DFT results

* In₃P₂As (space group C222), [010] axis strained uniaxially by +0.5%: DFT (PBE) volume 27.5 Å³ per atom
* IrNiGeSi (space group Pm), -2.25% biaxial strain in the (001) plane: SCAN D(E) averaged from about 0.2 eV below to about 0.2 eV above E_F 0.324 states/eV per atom
* La₂BiAlO₆ (space group P-6m2): DFT (PBE) theoretical min. direct gap 2.869 eV
* Ni₂PbBi (space group Amm2): DFT (PBE) net magnetization 0.00 μB per atom
* BeZn₂SSe₂ (space group P3m1): PBEsol+U one-third of the trace of the high-frequency dielectric tensor 6.324, mean long-wavelength refractive index 2.515, birefringence (n_e − n_o) 0.001
* WReSeTe₃ (space group P3m1): DFT-LDA D(E) averaged from about 0.2 eV below to about 0.2 eV above E_F 0.566 states/eV per atom
* Pb4Cd4S7Se (space group Cm): revTPSS (remark: doubtful: it includes the strain energy of another functional's geometry) heat of formation -0.43 eV per atom
* Ge₂Sc₂Te₅ (space group P-3m1), [0001] axis strained uniaxially by +1.5%: DFT-LDA stress along the uniaxial loading direction (positive for tension) 0.785 GPa
* cubic LaCrO₃, same cell size and shape as LaVO₃: DFT (PBEsol) net magnetization 0.60 μB per atom
* Cd₅S₂SeTe₂ (space group R3m), [0001] axis strained uniaxially by -0.75%: HSE06 hybrid DFT theoretical E_g 0.89 eV
* WMo₆ (space group R-3), (0001) biaxial strain, ε = -1%: DFT (PBEsol) D(E) averaged from about 0.2 eV below to about 0.2 eV above E_F 0.598 states/eV per atom, energy relative to the unstrained structure 4.308 meV per atom, direction-averaged in-plane stress σ_ip (positive for tension) -4.292 GPa
* cubic SrTiO₃ (space group Pm-3m), [110] axis strained uniaxially by +1%: DFT (PBE) volume 12.3 Å³ per atom [experiment: unstrained SrTiO3 (Pm-3m): volume = 11.91 Å³/atom (diffraction)]